Computed values

| Compound | Symmetry | Case | Functional | Remark | Result | experiment |
|---|---|---|---|---|---|---|
| K3Na3O2S | Cm | - | r²SCAN | - | mean electron mass 0.37 electron masses | - |
| rhombohedral Hf3N2 | R3m | - | M11-L | - | density of states within about 0.2 eV of the Fermi level 0.448 states/eV per atom | - |
| LaPtAsO6 | P312 | on the lattice of LaPtSbO6 | QSGW | - | theoretical band gap 4.9 eV | - |
| In4P2AsSb | P3m1 | -3% biaxial strain in the (0001) plane, other dimensions held | GGA-PBEsol | without LO-TO splitting | top optical phonon 332 cm⁻¹ | - |
| rhombohedral ordered Sn0.2Ge0.8 | R3m | under 1.5 GPa pressure | BLYP | - | volume 28 Å³ per atom | - |
| orthorhombic CdAs2 | Pna21 | - | rSCAN | - | theoretical band gap 1.2 eV | CdAs2 (tetragonal, I4122): band gap 1.0 eV |
| tetragonal HfNiSi2 | P4/nmm | - | GGA-PBEsol | - | volume 15 Å³ per atom | - |
| Cd4S3Te | Amm2 | - | Stillinger-Weber (force field) | - | volume 27 Å³ per atom | - |
| hexagonal-diamond Ge | P63/mmc | -1% axial strain in the [1-100] direction | GGA-PBEsol | without LO-TO splitting | top optical phonon 291 cm⁻¹ | unstrained Ge (4-layer polytype, P63/mmc): highest zone-centre phonon 299 cm⁻¹ (powder, Raman) |
| FeRhCoSi | F-43m | - | HSE12s | - | theoretical band gap 0.0 eV | - |
| triclinic Na2LiInBr4Cl2 | P1 | - | r²SCAN | - | energy of formation -1.7 eV per atom | - |
| alpha-VIr | - | -2.4% axial strain in the [010] direction | SG4 | - | lowest optical phonon at the zone centre (negative if imaginary) 124.8 cm⁻¹ | - |
| cubic TiPdPtIn | F-43m | - | GGA-PBEsol | - | volume 16 Å³ per atom | - |
| LaAu2ZnAl2 | P-3m1 | - | GGA-PBEsol | without LO-TO splitting | top optical phonon 295 cm⁻¹ | - |
| CdSnTeO6 | P312 | - | GGA-PBEsol | doubtful | hole mass (harmonic mean over directions) 4.125 m_e | - |
| tetragonal Ba4Hf3O10 | I4/mmm | - | r2SCAN+D3(BJ) | without LO-TO splitting | top optical phonon 718 cm⁻¹ | - |
| orthorhombic In2BAl2Sb5 | Imm2 | - | PET-OMat-S (machine-learned potential) | - | volume 30 Å³ per atom | - |
| NiCu3Ag2 | P-3m1 | +2% uniaxial strain along [0001] | DFT-LDA | - | density of states within about 0.2 eV of the Fermi level 0.444 states/eV per atom; energy relative to the unstrained cell 3.062 meV/atom; uniaxial stress, positive in tension 3.614 GPa | - |
| trigonal ordered YIn1.5Ga1.5N4 | P3m1 | - | Hartree-Fock | - | lowest optical phonon at the zone centre (negative if imaginary) 38.42 cm⁻¹ | - |
| tetragonal BaMgO2 | P4/nmm | - | DFT-LDA | doubtful | hole mass (harmonic mean over directions) 1.448 m_e | - |
| tetragonal InP | P42/mnm | - | HSE | - | theoretical band gap 1.5 eV | InP (F-43m): band gap 1.34 eV (298 K) |
| Al6PAs5 | P-4m2 | - | GGA-PBEsol | - | transverse speed of sound in a polycrystal 3.402 km/s; elastic Debye temperature 399.7 K | - |
| tetragonal ordered Sc0.5In0.5N | P4/nmm | - | PET-OMat-S (machine-learned potential) | - | bulk modulus 177 GPa | - |
| monoclinic Zr2Co2NiPd | C2/m | - | HISS | - | density of states within about 0.2 eV of the Fermi level 0.686 states/eV per atom | - |
| cubic NbNiCo4 | F-43m | - | PET-OMat-S (machine-learned potential) | - | energy of formation -0.1 eV per atom | - |
| monoclinic ZrMoGe2Si2 | C2/m | - | GGA-PBEsol | - | mean distance from the Mo site to its 12 nearest neighbours 2.798 Å | - |
| trigonal Ga2PN | P3m1 | - | r²SCAN | - | volume 16 Å³ per atom | - |
| IrMnTe4 | P2/m | - | rVV10 | - | net moment 0.5 μB per atom | - |
| rhombohedral In5Ga2P5As2 | R3m | +0.75% equibiaxial strain in (0001) | PET-MAD-S 1.6 (machine-learned potential) | - | volume 25 Å³ per atom | - |
| rhombohedral ScAlO3 | R32 | - | GGA-PBEsol | - | shear modulus (Hill average) 105.7 GPa; Young's modulus (Hill average) 271.8 GPa; elastic constant C11 376.5 GPa; elastic constant C12 161.8 GPa; elastic constant C13 128.3 GPa | ScAlO3 (perovskite, Pnma): shear modulus 140 GPa (isotropic aggregate) |
| CaAs2 | Cmcm | - | rVV10 | doubtful: it includes the strain energy of another functional's geometry | energy relative to the P21/m structure 39.97 meV/atom | - |
| delafossite CuAlO2 | R-3m | +0.5% equibiaxial strain in (10-10) | vdW-DF | - | theoretical band gap 2.0 eV | - |